tetragonal PbSrTi2O6 (P4mm) by GGA-PBEsol (remark: doubtful) -> mean electron effective mass 0.69 m_e
trigonal ordered Ga0.5Al0.5Bi (P3m1), [0001] axis strained uniaxially by -3% by GGA-PBEsol -> lattice constant a 4.502 Å, lattice constant c 7.141 Å, density 6.817 g/cm³, mean distance to the nearest neighbour 2.720 Å, shortest distance from Ga to its first shell of neighbours 2.712 Å, longest distance from Ga to its first shell of neighbours 2.736 Å
NaNbN2 (R-3m), +2% uniaxial strain along [1-100] by r²SCAN -> mean transverse strain -0.338 %
monoclinic ScGa2Al3N6 (Cm) by GGA-PBEsol -> volume 11 Å³/atom
rock-salt KI by optB88-vdW -> volume 42 Å³/atom; vs lab value: volume = 43.78 Å³/atom (diffraction)
trigonal ordered Mg0.5Zn0.5Te (P3m1), +4.5% (11-20) biaxial strain by GGA-PBEsol (remark: without LO-TO splitting) -> highest zone-center phonon frequency 241 cm-1
orthorhombic CrVS4 (Imma), at 2 GPa by GGA-PBE -> density of states within about 0.4 eV of the Fermi level 0.613 states/eV per atom, spin polarisation near the Fermi level 16.31 %, largest spin moment on one atom 2.135 μB
CsPbBr2I (P4/mmm), -0.8% uniaxial strain along [110] by GGA-PBEsol -> computed band gap 1.2 eV